First-principles data

Compound; Symmetry; Case; Theory; Remark; Result; experiment
FeMnSe2; P-4m2; +3% uniaxial strain parallel to [001]; HSE06+D3(BJ); -; "density of states N(E) averaged over approximately E_F ± 0.2 eV 0.227 states/eV per atom; spin polarisation of the electronic states near the Fermi level 88.57 %; largest on-site spin moment 3.972 μB"; -
FeNi6Ge; P4/mmm; +1.6% uniaxial strain along [001]; DFT (LDA); -; "density of states N(E) averaged over approximately E_F ± 0.2 eV 0.799 states/eV per atom; spin polarisation of the electronic states near the Fermi level -33.56 %; largest on-site spin moment 2.769 μB"; -
Ni2Co3Ru2; R3m; -; DFT-PBEsol; not the ground state; volume per atom 11 A^3/atom; -
BiSc2SbSe6; Cm; -; r²SCAN+D3(BJ); -; calculated energy gap 1.2 eV; -
Ga4S4SeTe; C2/m; pressure: 3 GPa; DFT-PBEsol; -; density of states N(E) averaged over approximately E_F ± 0.2 eV 0.411 states/eV per atom; -
MoCr5; Cmmm; -; DFT (LDA); -; density of states N(E) averaged over approximately E_F ± 0.2 eV 0.707 states/eV per atom; -
Co4Mn3; I4/mmm; -; DFT-r2SCAN; -; total magnetic moment per atom 2.1 μB/atom; -
TaPt2Ni; I4/mmm; +3% uniaxial strain along [001], other dimensions held; BEEF-vdW; -; "density of states N(E) averaged over approximately E_F ± 0.2 eV 0.447 states/eV per atom; Fermi-surface average of v_F 4.633 10⁵ m/s; strain energy E_s 14.28 meV per atom; uniaxial stress (+ tensile, − compressive) 9.997 GPa"; -
KNaAl2Ge2; P4mm; at 8 GPa; DFT-PBEsol; -; ΔV/V -15.84 %; -
TiCdRb2O4; I-4; -; AM05; -; calculated minimum vertical band gap 3.236 eV; -
tetramanganese nitride; Pm-3m; -; SevenNet-0 (machine-learned potential); -; volume per atom 10 A^3/atom; volume = 11.57 Å³/atom (diffraction)
YZnSb; P63/mmc; -; DFT-r2SCAN; -; volume per atom 23 A^3/atom; -